formula; symmetry; case; theory; remark; result; experimental value
monoclinic WTi3O8; C2/m, #12; -; r2SCAN; -; "density of states within about 0.4 eV of the Fermi level 0.380 states/eV per atom; spin polarisation near the Fermi level 57.83 %; largest spin moment on one atom 0.900 μB"; -
wurtzite zinc selenide; P63mc, #186; +1.6% uniaxial strain along [0001]; Stillinger-Weber (force field); -; "energy relative to the unstrained cell 1.457 meV/atom; uniaxial stress, positive in tension 1.311 GPa"; -
ilmenite NiTiO3; R-3; +2.4% biaxial strain in the (0001) plane; PBE; -; theoretical band gap 1.08 eV; -
orthorhombic ordered Si0.5Sn0.5; Pmma, #51; -; GFN1-xTB (tight binding); without LO-TO splitting; highest zone-center phonon frequency 460 cm⁻¹; -
anatase titanium dioxide; -; +2% uniaxial strain along [110]; PBE; -; "energy relative to the unstrained cell 2.225 meV/atom; uniaxial stress, positive in tension 3.233 GPa"; -
monoclinic ordered Si0.5Ge0.5; Cm, #8; -; HSE06@PBE; -; theoretical smallest direct gap 1.055 eV; -
orthorhombic potassium niobate; -; started as Amm2; r2SCAN; doubtful: it includes the strain energy of another functional's geometry; energy relative to the P4mm structure -1.60 meV/atom; -
monoclinic Hf3SnO8; P2/m, #10; -; HSE06@PBE; -; theoretical smallest direct gap 4.986 eV; -
orthorhombic ordered SrHf0.5Ti0.5O3; Amm2, #38; +1.5% biaxial strain in the (100) plane; PBE; -; "energy relative to the unstrained cell 4.125 meV/atom; mean in-plane stress, positive in tension 3.126 GPa"; -
Pd2HgAg; C2/m; +1% biaxial strain in the (010) plane; r2SCAN; -; "density of states at the Fermi level 0.433 states/eV per atom; energy relative to the unstrained cell 1.783 meV/atom; mean in-plane stress, positive in tension 1.854 GPa"; -
orthorhombic carbon dioxide; C2221, #20; -; PET-OMat-S (machine-learned potential); -; volume 8.1 Å³ per atom; CO2 (Pa-3): volume 14.82 Å³/atom (150 K, diffraction)
PtPd2NiSi4; Pm; -1.5% biaxial strain in the (001) plane; r2SCAN; -; density of states within about 0.2 eV of the Fermi level 0.294 states/eV per atom; -
Ta3NbC4; P2/m; -; PBE; -; "density 12.63 g/cm³; mean distance to the nearest neighbour 2.235 Å"; -
HfNbAlC; P63mc; -; r2SCAN; -; "density 8.368 g/cm³; mean distance to the nearest neighbour 2.380 Å"; -
trigonal Ca5Cr5O14; P-3m1, #164; -; r2SCAN; -; theoretical gap between filled and empty bands at the mesh's k-points, which can be wider than the band gap (0 if under 0.1 eV) 0.00 eV; -
anti-bixbyite beryllium phosphide; -; -; PBEsol; -; mean electron effective mass 0.29 electron masses; -
Nb2AgCu; P4mm; -; PBEsol; without LO-TO splitting; highest zone-center phonon frequency 201 cm⁻¹; -
trigonal MnZnO2; P3m1, #156; -; TPSS; not the ground state; net magnetic moment 1.24 μB per atom; -
tetragonal titanium hydride; -; +1.6% biaxial strain in the (001) plane; PBEsol; -; "density of states within about 0.2 eV of the Fermi level 0.294 states/eV per atom; mean Fermi velocity 3.024 10⁵ m/s; energy relative to the unstrained cell 1.725 meV/atom; mean in-plane stress, positive in tension 3.082 GPa"; -
Ge3SiO8; P2/m; +1% biaxial strain in the (100) plane; revTPSS; -; mean electron effective mass 0.25 electron masses; -
orthorhombic ordered Hf0.25Zr0.25Ti0.5N; Cmmm, #65; +3% biaxial strain in the (001) plane; PBEsol; -; density of states within about 0.2 eV of the Fermi level 0.454 states/eV per atom; -
rhombohedral AgCu3O2; R-3m, #166; at 16 GPa; PBEsol; -; volume 12.1 Å³ per atom; -
wurtzite aluminum nitride; -; +3.6% biaxial strain in the (0001) plane, other dimensions held; PBE+D4; -; "lowest optical phonon at the zone centre (negative if imaginary) 244.5 cm⁻¹; mean electronic relative permittivity 4.650"; unstrained AlN (P63mc): electronic permittivity 4.6
Ga4AlAs5; I-4; -; PET-MAD-S 1.6+D3(BJ) (machine-learned potential); -; volume 22.5 Å³ per atom; -